Calculated properties

| Compound | Symmetry | Case | Theory | Result | lab value |
|---|---|---|---|---|---|
| Rb3BiF6 | #146 | - | SevenNet-l3i5 (machine-learned potential) | shear modulus (Hill average) 10.26 GPa; Young's modulus (Hill average) 27.05 GPa; elastic constant C11 45.53 GPa; elastic constant C12 23.91 GPa; elastic constant C13 17.37 GPa; elastic constant C33 26.50 GPa | - |
| Si3GeTe4I4 | P1 | -1.5% biaxial strain in the (010) plane | r²SCAN+D3(BJ) | volume 35.0 Å³ per atom | - |
| BaSrZn4 | #71 | - | DFT (PBEsol) | lowest optical phonon at the zone centre (negative if imaginary) 31.84 cm⁻¹ | - |
| Hf2SnPtSe8 | #156 | - | r²SCAN+rVV10 | lattice constant a 3.757 Å; lattice constant c 24.13 Å; density 7.332 g/cm³; mean distance to the nearest neighbour 2.639 Å | - |
| Be2Zn3S2Te3 | R3m | - | PET-OMat-S (machine-learned potential) | volume 23.2 Å³ per atom | - |
| argutite (GeO2) | - | - | DD-r²SCANH | calculated band gap 4.70 eV | band gap = 4.68 eV (rutile) |
| MgYSn2 | P4/mmm | +0.75% shear strain between [001] and [110] | r2SCAN meta-GGA | density of states within about 0.2 eV of the Fermi level 0.435 states/eV per atom; mean Fermi velocity 7.468 10⁵ m/s; energy relative to the unstrained cell 0.110 meV/atom; shear stress 0.198 GPa | - |
| Mo3Co | #223 | on the lattice of Mo3Al | LDA+SOC | density of states within about 0.2 eV of the Fermi level 1.321 states/eV per atom; largest spin moment on one atom 0.864 μB; largest orbital moment on one atom, in size 0.075 μB | - |
| La2RuPd | P4/mmm | - | PET-OMat-S (machine-learned potential) | elastic constant C44 11.46 GPa; Poisson's ratio (Hill average) 0.392; longitudinal speed of sound in a polycrystal 3.466 km/s; transverse speed of sound in a polycrystal 1.461 km/s; elastic Debye temperature 171.1 K | - |
| LuRuIrGa2 | I-4m2 | - | PET-OMat-S (machine-learned potential) | lowest optical phonon at the zone centre (negative if imaginary) 45.66 cm⁻¹ | - |
| TaRuAl | #74 | - | HSE06 hybrid DFT | lowest optical phonon at the zone centre (negative if imaginary) -117.0 cm⁻¹ | - |
| Y3Pd2Ga | P4/mmm | - | PET-OMat-S (machine-learned potential) | elastic constant C44 35.19 GPa; Poisson's ratio (Hill average) 0.314; longitudinal speed of sound in a polycrystal 4.218 km/s; transverse speed of sound in a polycrystal 2.196 km/s; elastic Debye temperature 260.4 K | - |
| CaCo2SiSb | #107 | -2.4% biaxial strain in the (001) plane | r2SCAN meta-GGA | volume 16.7 Å³ per atom | - |
| GaAl2N3 | Imm2 | +1.5% uniaxial strain along [001] | DD-r²SCANH | calculated smallest direct gap 5.225 eV | GaAl2N3 (alloy, P63mc): band gap = 4.87 eV (film, optical transmittance and reflectance) |
| ZrIrIn5 | P4/mmm | - | DFT (PBEsol) | elastic constant C33 147.5 GPa; elastic constant C44 37.77 GPa; Poisson's ratio (Hill average) 0.326; longitudinal speed of sound in a polycrystal 3.977 km/s; transverse speed of sound in a polycrystal 2.019 km/s; elastic Debye temperature 242.7 K | - |
| Pb5Se4Te | #160 | - | HSE06 hybrid DFT | energy of formation -0.41 eV per atom | - |